DFT results

PET-OMAD-S (machine-learned potential) predicts that PdNi6AgIn4 [Pmm2] (+0.75% biaxial strain in the (001) plane) has a volume of 16.3 Å³/atom.

r2SCAN+rVV10 predicts that Sn2PtS3Se3 [Cm] (+2.4% biaxial strain in the (001) plane) has a volume of 23.6 Å³/atom.

DFT (PBE) gives InAlPSb [R3m] (+4.5% biaxial strain in the (0001) plane) a volume of 29.8 Å³/atom.

PET-MAD-S 1.6+D3(BJ) (machine-learned potential) gives GeTeO4 [Cmmm, #65] a volume of 11.8 Å³/atom.

PET-MAD-S 1.6 (machine-learned potential) predicts that Cs2SnBr3I3 [R3m, #160] ((11-20) plane strained biaxially by +1%) has a volume of 41.6 Å³/atom.

As measured, PbHfO3 (Pbam) has a volume of 13.97 Å³/atom (diffraction). vdW-DF-cx predicts that PbHfO3 [P4mm, #99] has a volume of 14.2 Å³/atom.

DFT (PBEsol) gives GeSi2O6 [C2, #5] (+1.2% strain applied along the [001] axis) a volume of 13.1 Å³/atom.

Experiment gives Li (P63/mmc) a volume of 21.34 Å³/atom (78 K, diffraction). WC predicts that hexagonal close-packed Li has a volume of 20.7 Å³/atom.

PET-MAD-S 1.6 (machine-learned potential) gives ordered InP0.875As0.125 [R3, #146] (-3.6% strain applied along the [0001] axis) a volume of 23.6 Å³/atom.

CHGNet 0.3.0 (machine-learned potential) gives GaAl4As4Sb [R3m, #160] ((0001) plane strained biaxially by -1.6%) a volume of 24.4 Å³/atom.

MACE-MPA-0 (machine-learned potential) predicts that In2AlAs3 [P3m1] has a volume of 27.5 Å³/atom.

SevenNet-l3i5 (machine-learned potential) gives TaCrN2 [P4/mmm, #123] ((001) plane strained biaxially by +3%) a volume of 10.4 Å³/atom.